Calculated properties

Within SevenNet-0 (machine-learned potential), Pd$_{5}$Pt (Cmmm, No. 65) is found to have a lowest optical-branch frequency at the BZ center (negative for an imaginary mode) of 72.88 1/cm.

Within PET-OMat-S (machine-learned potential), Hf$_{3}$VC$_{4}$ (I4/mmm, No. 139) is found to have a lowest optical-branch frequency at the BZ center (negative for an imaginary mode) of 124.7 1/cm.

Lu$_{2}$AuCuGe$_{2}$ (P3m1, No. 156) (at the lattice parameters of Y$_{2}$AuCuGe$_{2}$) was studied in GGA-PBEsol, where its average nearest-neighbour interatomic distance equals 2.679 Å and its average distance from the Lu site to its 14 nearest neighbors equals 3.152 Å.

rhombohedral BaTiO$_{3}$ (R3m, No. 160) (under uniaxial strain of -2.4% in the [1$\bar{1}$00] direction, other dimensions fixed) was studied in PET-OMat-S+D3(BJ) (machine-learned potential), where its total energy per atom referenced to zero strain equals 6.373 meV/atom and its σ (uniaxial, tension positive) equals -6.662 GPa.

Within r²SCAN+D3(BJ)-ATM, NbAu5 (P2/m) is found to have a density of states within about 0.4 eV of the Fermi energy of 0.709 states/eV per atom.

YInS$_{3}$ (Pnma, No. 62) was studied in GGA-PBEsol (remark: doubtful), where its electron effective mass equals 0.63 mₑ.

ZrO (Fm$\bar{3}$m, No. 225) (at the lattice parameters of ZrC) was studied in GGA-PBEsol, where its density of states within about 0.2 eV of the Fermi energy equals 0.525 states/eV per atom and its mean Fermi speed equals 7.141 10⁵ m/s.

Within DFT-LDA, Al$_{5}$BN$_{6}$ (P31m, No. 157) (under uniaxial strain of +3% in the [0001] direction, other dimensions fixed) is found to have a computed minimum direct band gap of 4.408 eV.

Within MACE-MPA-0 (machine-learned potential), LuScAs$_{2}$O$_{8}$ (I$\bar{4}$m2, No. 119) is found to have a lowest optical-branch frequency at the BZ center (negative for an imaginary mode) of 110.9 1/cm.

Within HSEsol, CuIn (P6/mmm, No. 191) is found to have a computed band gap of 0.00 eV.

La2Ge2Se (R-3m) (at 4 GPa) was studied in HSE, where its lowest optical-branch frequency at the BZ center (negative for an imaginary mode) equals 99.72 1/cm.

Within PET-OMat-S (machine-learned potential), ZnNi$_{2}$Ga (P4/mmm, No. 123) is found to have a lowest optical-branch frequency at the BZ center (negative for an imaginary mode) of 143.8 1/cm.

Within GGA-PBEsol, AgCr$_{2}$BiCl$_{8}$ (I422, No. 97) (remark: not the ground state; doubtful: two programs disagree under PBEsol) is found to have a highest spin magnetic moment among all atomic sites of 3.426 μB.

When unstrained TiO2 (P42/mnm) is measured, the electronic permittivity is 6.34 (average over crystal directions). When unstrained TiO2 (phase not stated) is measured, the refractive index is 2.9 (at 488 nm, 298 K). Within r²SCAN+D3(BJ), ramsdellite-type TiO$_{2}$ (+2.4% (100) biaxial strain) is found to have a ⟨ε$_{∞}$⟩ of 5.700 and a n$_{avg}$ (long-wavelength limit, mean over directions) of 2.388.

Li$_{2}$CdSnS$_{4}$ (I$\bar{4}$2m, No. 121) (+3% (001) biaxial strain) was studied in r²SCAN, where its relative change in the (001) interplanar spacing equals -4.328 %.

Cu$_{2}$InGaO$_{4}$ (P$\bar{6}$m2, No. 187) was studied in r²SCAN+D3(BJ), where its electron effective mass equals 0.53 mₑ.

Within HSE, Ca$_{4}$PbTe$_{5}$ (I4/mmm, No. 139) (shear strain of +5.4% between the [100] and [001] directions) (remark: without LO-TO splitting) is found to have a maximum zone-center phonon frequency (no LO-TO splitting) of 186 1/cm.

Li$_{2}$H$_{4}$O$_{2}$BrI (Pmm2, No. 25) (uniaxial strain ε = +0.5% along [001]) was studied in r²SCAN+D3(BJ), where its static dielectric constant ε$_{0}$ equals 11.6.

Within r²SCAN, LaTi$_{2}$CoPd (I4mm, No. 107) is found to have a V/N of 19.1 Å3/atom.

Within GGA-PBEsol, CaNi2Ga (R-3m) is found to have a lowest optical-branch frequency at the BZ center (negative for an imaginary mode) of 104.9 1/cm, a phonon contribution to the basal-plane electrical resistivity at 300 K of 8.483 μΩ-cm, a c-axis electron-phonon resistivity at 300 K of 44.85 μΩ-cm, a λ$_{ep}$ of 0.334 and a 300 K electron mean free path of 8.461 nm.

In3GaP3As (Cm) was studied in GW (G0W0@r²SCAN), where its computed band gap equals 1.14 eV.

Within PET-OMAD-S (machine-learned potential), SrInCuS$_{3}$ (Cmcm, No. 63) is found to have a formation energy of -1.02 eV atom⁻¹.

Within MS0, trigonal Al₉RhMoW (P312) is found to have a V/N of 14.9 Å3/atom.

TaCr2Mn (F-43m) was studied in MACE-MPA-0 (machine-learned potential), where its formation energy equals 0.00 eV atom⁻¹.

HfZn$_{5}$ (Cmmm, No. 65) was studied in HSE12s, where its lowest optical-branch frequency at the BZ center (negative for an imaginary mode) equals 92.57 1/cm.

Within r²SCAN, Sr3S2Se (P-3m1) is found to have a formation energy of -2.43 eV atom⁻¹.

In the lab, unstrained ZnS (8-layer polytype, P63mc) shows a volume of 19.71 Å³/atom (diffraction). 8H-ZnS (+1.6% (11$\bar{2}$0) biaxial strain) was studied in r²SCAN, where its V/N equals 20.0 Å3/atom.

Measurements on unstrained MoS2 (P63/mmc) find a highest zone-centre phonon of 470 cm⁻¹ (300 K, infrared reflectivity). rhombohedral MoS$_{2}$ (uniaxial strain ε = -2% along [1$\bar{1}$00]) was studied in GFN1-xTB (tight binding) (remark: doubtful: it relaxed to a cell whose proportions differ from the given one's by over 8%; without LO-TO splitting), where its maximum zone-center phonon frequency (no LO-TO splitting) equals 407 1/cm.

Within rVV10, PCl$_{3}$ (P$\bar{1}$, No. 2) is found to have a formation energy of -0.84 eV atom⁻¹.

Cd$_{2}$Zn$_{2}$S$_{3}$Se (Cmm2, No. 35) (uniaxial strain ε = +1.2% along [010]) was studied in r²SCAN, where its lowest optical-branch frequency at the BZ center (negative for an imaginary mode) equals 53.56 1/cm, its ⟨ε$_{∞}$⟩ equals 5.752 and its n$_{avg}$ (long-wavelength limit, mean over directions) equals 2.398.

Within PBEsol+D3(BJ)-ATM, MgHfIrAl (F-43m) is found to have a static dielectric constant ε$_{0}$ of 33.4.

Within GGA-PBEsol, SiSO (I2$_{1}$2$_{1}$2$_{1}$, No. 24) is found to have a ⟨ε$_{∞}$⟩ of 3.670 and a n$_{avg}$ (long-wavelength limit, mean over directions) of 1.916.